Simulation summary

- GePdPt [Cm], As$_\text{Ge}$ center (next to 4 Pd and 5 Pt), on 1 of 9 sublattice sites: PET-OMat-S (machine-learned potential) energy of substitution 0.66 eV
- AuPt$_3$(0 0 1) slab [C2/c], film thickness 9.1 Å: EAM (force field) E$_{surf}$ 1.07 J m⁻²
- HfO$_4$Si [P4/nbm]: SevenNet-l3i5 (machine-learned potential) cell volume per atom 9.8 Å³/atom; vs experimental value: HfO4Si (I41/amd): volume = 10.73 Å³/atom (diffraction)
- AlAs$_2$Ga [P3m1]: PET-MAD-S 1.6 (machine-learned potential) cell volume per atom 22.9 Å³/atom
- AuCoGeSi [Pmn2$_1$]: RPBE DOS within ~0.2 eV of E$_F$ 0.387 states/eV per atom
- Hf3S5Se, sheet: DFT-r2SCAN electron affinity 5.07 eV
- LaO$_4$Ta [C2/m]: SevenNet-0 (machine-learned potential) heat of formation -3.20 eV per atom
- Cl$_2$FeP$_2$Ti$_2$(0 1 0) slab [Cm], film thickness 8.2 Å: DFT-PBEsol (remark: doubtful) IP 4.49 eV